DFT results

LiAlSiS4 (I222)
functional: r2SCAN
enthalpy of formation: -1.1 eV/atom

MgH2 (Pa-3)
functional: r2SCAN
crystal density: 1.59 g/cm3
signed distance to the hull of all other phases (positive above): 37 meV atom⁻¹
cohesive energy: 2.36 eV/atom
experiment: MgH2 (P42/mnm): cohesive energy = 658.3 kJ/mol (298.15 K, atomisation enthalpy at 298 K); MgH2 (β, rutile, P42/mnm): density = 1.42 g/cm³ (from unit cell)

SnWO4 (P2_1/c)
functional: r2SCAN
B0: 47 GPa
experiment: SnWO4 (Pnna): bulk modulus = 73.6 GPa (synchrotron powder XRD in a diamond-anvil cell)

Ra8Hg4Sn3Bi (Pm-3m)
functional: r2SCAN with the coupling to phonons
electronic specific heat coefficient γ calculated with r2SCAN: 21.21 mJ/(mol K²)

CuTa3O8 (P-1)
functional: r2SCAN
average volume per atom: 14 Å^3/atom

half-Heusler TiCoSb (F-43m)
functional: phonons at Γ and the response to a field (r2SCAN)
static permittivity entered in the AMSET transport calculation: 29.4
effective polar phonon energy: 41 meV

VN (R3m)
functional: r2SCAN
average volume per atom: 9 Å^3/atom
experiment: VN (Fm-3m): volume = 8.77 Å³/atom (diffraction)

Mg4FeO5 (P2_1/m)
functional: r2SCAN+U
calculated band gap Eg: 1.8 eV

CuAuInGaTe4 (I-4)
functional: HSE06
calculated smallest valence-to-conduction band separation at the same k-point: 0.70 eV
crystal density: 6.56 g/cm3

ZnAl2SnN4 (P-42m)
functional: HSE06
p-type Fermi surface complexity factor calculated with the HSE06 hybrid functional: 2.9
HSE06 hole effective mass along the lightest direction: 0.99 m0
HSE06-calculated hole mass mh along the highest-mass direction: 1.29 m0
minimum vertical separation between the two highest valence bands near the VBM (HSE06): 0.01 eV
assured valence-band Fermi surface complexity factor Nv*K* from HSE06: 2.9
assured hole DOS mass mdh calculated with the HSE06 hybrid functional: 2.16 m0

Ti3Fe5ZnSn3 (P3m1)
functional: r2SCAN+rVV10
net spin moment: 0.0 μB/atom

Zn2AlTaN4 (Pc)
functional: r2SCAN
a-axis lattice thermal conductivity at 300 K (r2SCAN, phonon BTE): 39.24 W/m·K
lattice contribution to the thermal conductivity along b at 300 K (Boltzmann transport, r2SCAN meta-GGA): 40.13 W/m·K
κL,c(300 K) from DFT (r2SCAN) + phonon BTE: 40.01 W/m·K
Λ50 at 300 K (phonon BTE, r2SCAN): 317.4 nm
average LTC at 300 K excluding isotope scattering, from r2SCAN Boltzmann transport calculations: 40.92 W/m·K
4ph scattering rate Γ_4ph normalised by the total rate for heat-carrying modes at 300 K (BTE with r2SCAN force constants): 5.3 %